HSE06@PBE run on wurtzite SnC, (11-20) surface, 5.3 Å film with H-terminated surfaces finished: calculated band-gap energy = 3.83 eV
HSE06@PBE run on B1 LiCl, (0 0 1) surface, film 12.8 angstroms in thickness finished: calculated band-gap energy = 7.11 eV; vs lab value: bulk LiCl (Fm-3m): band gap 9.4 eV
vdW-DF-cx run on Pd finished: calculated band-gap energy = 0.00 eV; vs lab value: band gap 0 eV (a metal, no gap)
hybrid DFT (HSE06) run on fcc Yb (remark: doubtful: the step to a band edge, which was taken from another method's bands, may not hold here; 4f levels left out) finished: calculated band-gap energy = 0.00 eV; vs lab value: band gap 0 eV (a metal, no gap)
DFT-PBEsol run on Nb2Se3 (P21/m, no. 11) finished: calculated band-gap energy = 0.00 eV; vs lab value: band gap 0 eV (a metal, no gap)
r2SCAN+D3(BJ) run on SnSTe (P3m1, no. 156) finished: calculated band-gap energy = 0.00 eV
hybrid DFT (HSE06) run on ordered Sc0.5Ga0.5N (P3m1, no. 156), (11-20) surface, film 8.5 angstroms in thickness finished: calculated band-gap energy = 2.81 eV
DFT-PBE run on ordered W0.4Mo0.6, film with its surfaces parallel to the (100) planes, film thickness ~13 Å, {211}-oriented with respect to the parent cubic axes finished: calculated band-gap energy = 0.00 eV
HSE06@PBE run on HfY2SiO7 (Cm, no. 8), (0 1 0) surface, film 4.6 angstroms in thickness finished: calculated band-gap energy = 4.72 eV
HSEsol run on Sn2HfS6, two-dimensional structure finished: calculated band-gap energy = 1.85 eV
PBE0@PBE run on zinc-blende AlN finished: calculated band-gap energy = 5.20 eV; vs lab value: band gap 5.4 eV (zincblende, indirect)
DFT-PBE run on Y2CH2 (P-3m1, no. 164) finished: calculated band-gap energy = 0.00 eV